First-principles data

Within CHGNet 0.3.0+D3(BJ) (machine-learned potential), Sb₂Te₃ in #166 is found to have an atomic volume of 31.6 Å3/atom. Experiment gives it a volume of 31.24 Å³/atom (diffraction).
Within PW91, normal spinel MgGa₂O₄ is found to have an atomic volume of 10.9 Å3/atom.
Ga2NAs in R3m was studied in PET-OMAD-S (machine-learned potential), where its atomic volume equals 16.6 Å3/atom.
Within MACE-MPA-0 (machine-learned potential), TiRuO₄ in #65 is found to have an atomic volume of 10.9 Å3/atom.